Calculated properties

With DFT (r2SCAN), we obtain for tetragonal LaCoRuSi2 (I-4m2, no. 119) a shortest Co–Si bond length of 2.33 Å, a shortest Ru–Si bond length of 2.33 Å and a shortest La–Si bond length of 3.22 Å. Calculations on tetragonal LaPt2CuGa (I-4m2, no. 119) with DFT (r2SCAN) yield a La 5d orbital occupancy per atom of 2.0, a band center ε_5d − EF of occupied La states of -3.05 eV, a La 4f orbital occupancy per atom of 0.2, a band center ε_4f − EF of occupied La states of -2.38 eV, a Pt 5d orbital occupancy per atom of 9.0 and a band center ε_5d − EF of occupied Pt states of -3.54 eV. Calculations on tetragonal Ru2AlSn (P4/mmm, no. 123) with DFT (r2SCAN) yield a Ru 4d orbital occupancy per atom of 7.7, a band center ε_4d − EF of occupied Ru states of -2.11 eV, an Al 3p orbital occupancy per atom of 2.0, a band center ε_3p − EF of occupied Al states of -3.85 eV, a Sn 5s orbital occupancy per atom of 1.1 and a band center ε_5s − EF of occupied Sn states of -8.84 eV. With DFT (r2SCAN), we obtain for orthorhombic Cu2HgGeTe2S2 (Fmm2, no. 42) a bulk modulus B0 of 58 GPa. Calculations on monoclinic Y4CuAt5 (C2/m, no. 12) with r2SCAN+rVV10 yield an Y 4d orbital occupancy per atom of 2.1, a band center ε_4d − EF of occupied Y states of -2.36 eV, a Cu 3d orbital occupancy per atom of 9.6, a band center ε_3d − EF of occupied Cu states of -3.65 eV, an At 6p orbital occupancy per atom of 5.3 and a band center ε_6p − EF of occupied At states of -4.34 eV. Calculations on orthorhombic Y6Pt2In (Immm, no. 71) with DFT (r2SCAN) yield an In 5p orbital occupancy per atom of 2.6 and a band center ε_5p − EF of occupied In states of -1.76 eV. Calculations on hexagonal BaPd4In6 (P-6m2, no. 187) with DFT (r2SCAN) yield a barium electric field gradient (Vzz) of -5.15 ×10²¹ V/m², an EFG asymmetry (Ba) of 0.00, a magnitude of e²qQ/h at the Ba site of 29.4 MHz and a Ba NQR frequency ν_NQR (highest line) of 14.7 MHz. Calculations on YAgPb (P-62m) with DFT (r2SCAN) yield a single-crystal elastic constant C11 of 112 GPa, a single-crystal elastic constant C12 of 42.5 GPa, a single-crystal elastic constant C13 of 58.1 GPa, a single-crystal elastic constant C33 of 113 GPa and a single-crystal elastic constant C44 of 45.8 GPa. With r2SCAN+rVV10, we obtain for triclinic C9H10N2S2 (P-1, no. 2) a mean atomic volume of 11 Å³/atom. Experimentally, C9H10N2S2 (P-1) has a volume of 11.34 Å³/atom (295 K, diffraction). With DFT (r2SCAN), we obtain for orthorhombic TbPdAl (Pnma, no. 62) a CIELAB lightness L* of 80, an a* (CIELAB colour) of 0.00, a b* of 4 and a CIELAB chroma of 4. Calculations on hexagonal MgNb3S6 (P6_322, no. 182) with hybrid DFT (HSE06) yield a calculated bandgap of 0.0 eV. With r2SCAN+rVV10, we obtain for orthorhombic RbGdAgTe3 (Cmcm, no. 63) a rubidium electric field gradient (Vzz) of 0.85 ×10²¹ V/m², an EFG asymmetry (Rb) of 0.94, a magnitude of e²qQ/h at the Rb site of 2.74 MHz, a Rb NQR frequency ν_NQR (highest line) of 1.56 MHz, a silver electric field gradient (Vzz) of -2.33 ×10²¹ V/m² and an EFG asymmetry (Ag) of 0.56. Calculations on KHoSiS4 (P21) with DFT (r2SCAN) yield an average QTAIM atomic volume of K of 22.2 Å3, an average QTAIM atomic volume of Ho of 15.4 Å3, an average QTAIM atomic volume of Si of 5.3 Å3 and an average QTAIM atomic volume of S of 32.3 Å3. Calculations on LaYGe2 (Amm2) with DFT (r2SCAN) yield a first-neighbor distance r(Ge–Ge) of 2.70 Å, a shortest La–Ge bond length of 3.06 Å and a shortest Y–Ge bond length of 3.06 Å. With r2SCAN+rVV10, we obtain for triclinic C15H13AgN8O3 (P-1, no. 2) a mean atomic volume of 10 Å³/atom. With hybrid DFT (HSE06), we obtain for monoclinic C14H15N3O (P2_1, no. 4) a calculated direct gap Eg^dir of 4.53 eV and a calculated band gap in the presence of spin-orbit coupling of 4.44 eV. Calculations on LiCoS2 (P-3m1) with DFT (r2SCAN) yield a density-of-states mass of conduction electrons of 3.6 mₑ, a conduction-band effective DOS at room temperature of 1.7e+20 cm⁻³, an energy offset of the second conduction band from the first of 0.02 eV, an effective mass of holes of 1.5 mₑ, a DOS effective mass m*_DOS (holes) of 7.4 mₑ and a hole effective density of states (Nv) at room temperature of 5e+20 cm⁻³. Calculations on triclinic Na2Ra2UO2S4 (P-1, no. 2) with r2SCAN+SOC yield a r2SCAN+SOC band gap of 1.36 eV. Calculations on hexagonal SrPt3ZnB (P6/mmm, no. 191) with DFT (r2SCAN) yield a ratio of absorption cross-section to particle volume for a small sphere suspended in water at wavelengths of 400 to 700 nm of 20 μm²/μm³ and a ratio of absorption cross-section to particle volume for a small sphere suspended in water at wavelengths of 700 to 1350 nm of 5.5 μm²/μm³. With DFT (r2SCAN), we obtain for Y3Ni13B2 (P6/mmm) a boron electric field gradient (Vzz) of -0.61 ×10²¹ V/m², an EFG asymmetry (B) of 0.00, a magnitude of e²qQ/h at the B site of 0.599 MHz and a B NQR frequency ν_NQR (highest line) of 0.299 MHz. With DFT (r2SCAN), we obtain for trigonal SrZrPt2Ga2 (P-3m1, no. 164) a strontium electric field gradient (Vzz) of -6.22 ×10²¹ V/m², an EFG asymmetry (Sr) of 0.00, a magnitude of e²qQ/h at the Sr site of 45.9 MHz, a Sr NQR frequency ν_NQR (highest line) of 7.64 MHz, a zirconium electric field gradient (Vzz) of 3.04 ×10²¹ V/m² and an EFG asymmetry (Zr) of 0.00. With DFT (r2SCAN), we obtain for cubic MnCoCuZn (F-43m, no. 216) a ratio of absorption cross-section to particle volume for a small sphere suspended in water at wavelengths of 400 to 700 nm of 21 μm²/μm³ and a ratio of absorption cross-section to particle volume for a small sphere suspended in water at wavelengths of 700 to 1350 nm of 6.0 μm²/μm³. Calculations on K3PrTb2Te6 (C2/m) with r2SCAN+rVV10 yield a density-of-states mass of conduction electrons of 1.3 mₑ, a conduction-band effective DOS at room temperature of 3.8e+19 cm⁻³, an energy offset of the second conduction band from the first of 0.23 eV, an effective mass of holes of 0.53 mₑ, a DOS effective mass m*_DOS (holes) of 0.99 mₑ and a hole effective density of states (Nv) at room temperature of 2.5e+19 cm⁻³. Calculations on monoclinic RbV2SbO8 (C2/m, no. 12) with r2SCAN+SOC yield a VB spin splitting of 0.00 meV, a valence-band spin-splitting constant of 0.00 eV Å, a conduction-electron spin splitting of 0.00 meV and a conduction-band spin-splitting constant α of 0.00 eV Å. Calculations on ScTiFe4 (F-43m) with DFT (r2SCAN) yield a Sc magnetic moment of -0.58 μB, a Ti magnetic moment of -1.40 μB and a Fe magnetic moment of 2.55 μB. With DFT (r2SCAN), we obtain for orthorhombic Ti6Pd5Cu (Immm, no. 71) a mean atomic volume of 15 Å³/atom. With DFT (r2SCAN), we obtain for tetragonal Lu2Pd2Pb (P4/mbm, no. 127) a bulk modulus B0 of 96 GPa. Calculations on rhombohedral Ba3CdIrO6 (R-3c, no. 167) with hybrid DFT (HSE06) yield a calculated bandgap of 1.3 eV. Calculations on SrAg2CuCl6 (P1) with r2SCAN+rVV10 yield an effective mass of electrons of 21.00 mₑ. Calculations on Tl2BaGeBr6 (P21/c) with r2SCAN+rVV10 yield a thallium electric field gradient (Vzz) of -5.60 ×10²¹ V/m², an EFG asymmetry (Tl) of 0.69, a barium electric field gradient (Vzz) of 3.20 ×10²¹ V/m², an EFG asymmetry (Ba) of 0.66, a magnitude of e²qQ/h at the Ba site of 18.3 MHz and a Ba NQR frequency ν_NQR (highest line) of 9.76 MHz. With DFT (r2SCAN), we obtain for hexagonal Er (P6_3/mmc, no. 194) an average interband ε₂ between 800 and 2500 nm of 23. Calculations on BaP (P-62m) with r2SCAN+rVV10 yield a calculated slope of the minimum direct gap vs. ln(V/V0) of 0.76 eV and an inverse volume compressibility of 41.2 GPa.